Simulation summary

According to r²SCAN+rVV10, a BiAuMo2O8(010) slab [No. 12] has a semilocal ionisation energy of 5.24 eV and a semilocal electron affinity of 3.21 eV.

At the r²SCAN level, AcMg6Zn4 [No. 187] shows a shear modulus of 35 GPa and a Young's modulus of 86 GPa.

At the r²SCAN level, Zn3BeS4 [No. 121] shows a density of 3.80 g/cm³, an energy above competing phases of 11 meV/atom and a cohesive energy of 3.52 eV/atom.

At the r²SCAN+rVV10 level, a Cs2NaAlP2(101) slab [No. 72] shows a semilocal ionisation energy of 3.11 eV and a semilocal electron affinity of 1.35 eV.

According to r²SCAN+rVV10, a SnGeO4(331) slab [No. 65] has a surface energy of 1.6 J/m2.

According to the study of a defect (r²SCAN+rVV10, against HSE06's band edges), interstitial Cl in Sb3AsTe6 [P21/m] has a defect's formation energy in mid-gap, under the growth that favours it of 0.73 eV and an interstitial's formation energy in mid-gap, from its element of -0.62 eV.

According to r²SCAN, HfZr [No. 187] (face: (0 0 1)) has a surface energy of the lowest termination of (001) of 1.77 J/m² and a work function of the lowest termination of (001) of 4.36 eV.

At the a search for hops corrected in HSE06 (with a learned potential, which alone relaxed some or all structures) level, Zr3GeO8 [No. 121] (ion: Cu, by: interstitial, directions: 1) shows a migration barrier for interstitial Cu along the easiest path, by HSE06 of 1.19 eV.

At the HSE level, LaAg(CO3)2 [No. 26] shows a theoretical least direct gap of 4.85 eV.

According to r²SCAN, Pd4AgAl [No. 12] has a density of 10.29 g/cm³, an energy above competing phases of 22 meV/atom, a cohesive energy of 4.25 eV/atom and a states at Fermi level of 0.35 per eV per atom.

At the r²SCAN level, a NaCd11(CN2)12(33-1) slab [No. 12] shows a surface energy of 0.4 J/m2.

According to r²SCAN, MgAg8Cd3In4 [No. 221] has a bulk modulus of 80 GPa.

According to r²SCAN, a SmFe4Co(10-10) slab [No. 187] has an adsorption energy of O by r2SCAN of -2.706 eV.

According to r²SCAN, a Ca2Ni7P4(130) slab [No. 31] (non-spin-polarized) has a work function of 4.0 eV.

According to r²SCAN, antiperovskite Mn3InN has an energy of formation of -0.3 eV/atom.

At the r²SCAN level, the (131) surface of Gd3InSi [Cmmm] shows a work function of 3.3 eV.

According to DFT-LDA, TaMoC [No. 12] has a volume of 13 Å³/atom.

According to r²SCAN, KNa2P3O9 [No. 2] has a depth of the self-trapped hole's level of 2.83 eV and a hole self-trapping energy of 1.232 eV.

According to r²SCAN, Sr4CoIr3O12 [No. 2] has a density of 8.04 g/cm³, an energy above competing phases of 26 meV/atom, a cohesive energy of 5.25 eV/atom and a states at Fermi level of 0.22 per eV per atom.

According to HSE, tetragonal scheelite BiVO4 [I41/a] has a theoretical least direct gap of 3.33 eV and a theoretical band gap with spin-orbit coupling of 3.05 eV.

Experimentally, Pb3O2Br2 (Pnma) has a volume of 25.20 Å³/atom (diffraction). According to r²SCAN, Pb3O2Br2 [No. 62] has a volume of 26 Å³/atom.

According to r²SCAN, a dilute Y solute in Sc2Hf3N4 [P-3m1] has a heat of solution of Y of 0.20 eV, a heat of solution of Y at saturation of 0.32 eV and a change of volume by one atom of Y of 6.0 Å³.

According to r²SCAN+rVV10, ZnCN2 [No. 119] has an energy of formation of -0.2 eV/atom.

According to a hydrogen-like model (on r²SCAN+rVV10's band mass), Zr on Bi's site in BiS2 [C2/m] (remark: a hydrogen-like estimate) has a defect's donor level, below the conduction-band bottom of 0.00 eV and a defect's deepest level, from the nearer band edge of 0.00 eV.

According to r²SCAN+rVV10, a BaHfSe3(011) slab [No. 2] has a surface energy of 0.3 J/m2.

At the HSE level, La3AgSnSe7 [No. 173] shows a net moment of 0.0 μB/atom.

At the r²SCAN level, Sc3CO2 [Immm] shows a surface energy of the lowest termination of the easiest face of 1.70 J/m² and a work function of the lowest termination of the easiest face of 2.65 eV.

As measured, TiN (Fm-3m) has a formation enthalpy of -337.6 kJ/mol (298.15 K). According to r²SCAN, rock-salt TiN [Fm-3m] (no spin) has an energy of formation of -1.9 eV/atom.

According to HSE06 with spin-orbit coupling where it matters, at 300 K, LiNbO3-type ZnTiO3 [R3c] has a density-of-states mass of the electrons in HSE06 of 9.82 mₑ.

At the r²SCAN level, the (114) surface of DyNbO4 [I41/a] shows a surface energy of 1.2 J/m2.

At the r²SCAN level, Sb as a dilute alloying solute in Mo2C [No. 162] shows a heat of solution of Sb on Mo's site of 3.73 eV, a heat of solution of Sb on Mo's site at saturation of 3.73 eV and a change of volume by one atom of Sb on Mo's site of 5.5 Å³.

According to r²SCAN, CaNiSb2 [No. 129] has a net moment of 0.0 μB/atom.